tetragonal CdPbS2 (P4/mmm, tetragonal) by MS2 => electronic DOS in a window of about ±0.2 eV centered on the Fermi energy 0.111 states/eV per atom
Ta2CN (P3m1), -3% biaxial strain in the (0001) plane, other dimensions held by DFT (PBE) => electronic DOS in a window of about ±0.2 eV centered on the Fermi energy 0.545 states/eV per atom, average Fermi velocity 3.757 10⁵ m/s, strain energy per atom 36.58 meV atom⁻¹, direction-averaged in-plane stress σ_ip (positive for tension) -15.16 GPa
trigonal AlCuPt (P3m1, trigonal), 9 GPa by WC => electronic DOS in a window of about ±0.2 eV centered on the Fermi energy 0.451 states/eV per atom, average Fermi velocity 6.949 10⁵ m/s
fcc Al by DFT (PBE) => electronic DOS in a window of about ±0.2 eV centered on the Fermi energy 0.384 states/eV per atom, average Fermi velocity 14.88 10⁵ m/s
cubic Cu2HgZr (Fm-3m, cubic) by DFT (PBEsol) => electronic DOS in a window of about ±0.2 eV centered on the Fermi energy 0.323 states/eV per atom, average Fermi velocity 5.862 10⁵ m/s
CaMoTe2Cl (I-4m2) by DFT-LDA => electronic DOS in a window of about ±0.2 eV centered on the Fermi energy 0.792 states/eV per atom
ZrAg5Sn2 (Pmm2), -2% biaxial strain in the (100) plane by DFT (r2SCAN) => electronic DOS in a window of about ±0.2 eV centered on the Fermi energy 0.451 states/eV per atom, strain energy per atom 7.519 meV atom⁻¹, direction-averaged in-plane stress σ_ip (positive for tension) -3.085 GPa
HfTaSi4 (F222) by DFT (PBEsol) => electronic DOS in a window of about ±0.2 eV centered on the Fermi energy 0.234 states/eV per atom
PdNiSi2 (P21/m), +1% biaxial strain in the (001) plane by DFT (PBE) => electronic DOS in a window of about ±0.2 eV centered on the Fermi energy 0.316 states/eV per atom, strain energy per atom 1.926 meV atom⁻¹, direction-averaged in-plane stress σ_ip (positive for tension) 2.277 GPa
fcc Ni by PBE+SOC => electronic DOS in a window of about ±0.2 eV centered on the Fermi energy 1.668 states/eV per atom, average Fermi velocity 2.780 10⁵ m/s, maximum site-projected spin moment 0.654 μB; vs experiment: ordered moment 0.62 μB (for Ni, neutron scattering)
SrPbRu2O6 (I-42m), +1% biaxial strain in the (001) plane by DFT (PBE) => electronic DOS in a window of about ±0.2 eV centered on the Fermi energy 0.504 states/eV per atom, spin polarisation near the Fermi level -33.26 %, maximum site-projected spin moment 0.967 μB, strain energy per atom 1.852 meV atom⁻¹, direction-averaged in-plane stress σ_ip (positive for tension) 2.412 GPa
orthorhombic AsNb2P (Imm2, orthorhombic), biaxial ε_∥ = -0.75%, (001) plane by DFT (PBE) => electronic DOS in a window of about ±0.2 eV centered on the Fermi energy 0.192 states/eV per atom, strain energy per atom 2.049 meV atom⁻¹, direction-averaged in-plane stress σ_ip (positive for tension) -2.503 GPa
tetragonal Pb2Pt (I4/mcm, tetragonal) by DFT (r2SCAN) => electronic DOS in a window of about ±0.2 eV centered on the Fermi energy 0.513 states/eV per atom
rhombohedral CNNbTa (R3m, rhombohedral) by DFT (PBE) => electronic DOS in a window of about ±0.2 eV centered on the Fermi energy 0.295 states/eV per atom, average Fermi velocity 7.863 10⁵ m/s
trigonal Ge2InSbTe5 (P3m1, trigonal), under uniaxial strain of +3% in the [1-100] direction by rVV10 (remark: doubtful) => electronic DOS in a window of about ±0.2 eV centered on the Fermi energy 0.310 states/eV per atom
trigonal CdGe2SnTe5 (P3m1, trigonal), in the ZnGe2SnTe5 lattice by rev-vdW-DF2 => electronic DOS in a window of about ±0.2 eV centered on the Fermi energy 0.572 states/eV per atom
Nb2CSi (R-3m), at 5 GPa by optB86b-vdW => electronic DOS in a window of about ±0.2 eV centered on the Fermi energy 0.671 states/eV per atom, average Fermi velocity 4.685 10⁵ m/s
monoclinic NiPt2Si4Ti (Pm, monoclinic), biaxial ε_∥ = +1%, (010) plane by DFT (PBEsol) => electronic DOS in a window of about ±0.2 eV centered on the Fermi energy 0.592 states/eV per atom, strain energy per atom 1.567 meV atom⁻¹, direction-averaged in-plane stress σ_ip (positive for tension) 1.709 GPa
Hf3Zr3C2N2 (Pm) by DFT (PBE) => electronic DOS in a window of about ±0.2 eV centered on the Fermi energy 0.585 states/eV per atom
hexagonal CuSnTi (P6_3mc, hexagonal) by DFT (PBE) (remark: doubtful) => electronic DOS in a window of about ±0.2 eV centered on the Fermi energy 0.507 states/eV per atom
Cr3Fe3GaBi (Pm), -3% uniaxial strain along [100] by DFT (PBEsol) (remark: doubtful) => electronic DOS in a window of about ±0.2 eV centered on the Fermi energy 0.923 states/eV per atom, spin polarisation near the Fermi level -15.72 %, maximum site-projected spin moment 2.266 μB, strain energy per atom 1.948 meV atom⁻¹, uniaxial stress σ (positive in tension) -1.055 GPa
hexagonal MoNbTe4 (P-6m2, hexagonal), biaxial ε_∥ = +2.4%, (0001) plane by DFT (PBE) => electronic DOS in a window of about ±0.2 eV centered on the Fermi energy 0.525 states/eV per atom
cubic FeIrPd2 (Fm-3m, cubic) by DFT (PBEsol) => electronic DOS in a window of about ±0.2 eV centered on the Fermi energy 1.441 states/eV per atom, average Fermi velocity 2.403 10⁵ m/s, spin polarisation near the Fermi level -0.47 %, maximum site-projected spin moment 3.018 μB
GeSi3C6 (R3m), at 0.5 GPa by rev-vdW-DF2 (remark: doubtful) => electronic DOS in a window of about ±0.2 eV centered on the Fermi energy 0.172 states/eV per atom